Computed values

Pt<sub>3</sub>NiGe<sub>2</sub>Si<sub>2</sub> [Pm] by SevenNet-l3i5 (machine-learned potential) → volume 15 Å³/atom
3R-CuInO<sub>2</sub>, +0.75% biaxial strain parallel to (11-20) by PBEsol → volume 14 Å³/atom [experiment: unstrained CuInO2 (R-3m): volume = 13.60 Å³/atom (diffraction)]
Bi<sub>3</sub>Sb [Cm] by MACE-MPA-0 (machine-learned potential) → volume 36 Å³/atom
Cd<sub>2</sub>AsI [R3m] by PBE+D3(BJ) → volume 33 Å³/atom